SevenNet-0 (machine-learned potential) gives Sb2TaOsO8 (I-4) a volume of 13.2 Å³/atom.

PBEsol gives Re2Sn2SeTe7 (P3m1) (remark: doubtful) a net magnetic moment of 0.00 μB/atom.

rev-vdW-DF2 gives BiBr3 (P6322) (-4.5% biaxial strain in (0001), no Poisson relaxation) a mean electron effective mass of 0.59 m_e.

LDA (VWN) predicts that In4ZnMgO8 (F-43m) has a computed band gap of 1.36 eV.

PBE predicts that VSi2 (Fddd) (remark: without LO-TO splitting) has a highest zone-center phonon frequency of 465 cm-1.

MACE-MPA-0 (machine-learned potential) predicts that NbTaLi2O6 (R-3) (remark: without LO-TO splitting) has a highest zone-center phonon frequency of 883 cm-1.

PW91 gives AlGa2InAs4 (P-4m2) (ε_[100] = -1.2%, uniaxial) a computed smallest direct gap of 0.164 eV.

LDA predicts that AlV2O4 (I41/amd) (-1.5% (001) biaxial strain) has a net magnetic moment of 0.00 μB/atom.

PBE predicts that PtZrSi2 (Pmc21) has a density of states within about 0.2 eV of the Fermi level of 0.514 states/eV per atom.

PBE gives Pt4MoTaSi6 (Pm) (ε_[001] = -1.6%, uniaxial) a lattice constant a of 5.543 Å, a lattice constant b of 3.580 Å, a lattice constant c of 9.143 Å, a density of 11.22 g/cm³, a mean distance to the nearest neighbour of 2.458 Å and a shortest distance from Ta to its first shell of neighbours of 2.581 Å.

PET-OMat-S (machine-learned potential) gives RhAuPb4 (I422) (+1% biaxial strain in the (001) plane) a volume of 24.9 Å³/atom.

PBE predicts that ScNi4Ga8 (I4/mmm) has a largest spin moment on one atom of 0.000 μB.

PBEsol predicts that Ti2CaSrO6 (I-42m) (under 2 GPa pressure) has a volume of 11.2 Å³/atom.

As measured, unstrained La2O3 (P-3m1) has a highest zone-centre phonon of 408 cm⁻¹ (single crystal, Raman spectroscopy). PBEsol predicts that hexagonal La2O3 (P-3m1) (+1.5% uniaxial strain along [1-100], other dimensions held) (remark: without LO-TO splitting) has a highest zone-center phonon frequency of 434 cm-1.

PBEsol gives wurtzite AlSb a lowest optical phonon at the zone centre (negative if imaginary) of 44.46 cm⁻¹.

PBEsol gives SiGe2N4 (P21/m) (under 12 GPa pressure) a lattice constant a of 7.720 Å, a lattice constant b of 2.975 Å, a lattice constant c of 7.755 Å, a density of 4.903 g/cm³, a mean distance to the nearest neighbour of 1.750 Å and a shortest distance from N to its first shell of neighbours of 1.705 Å.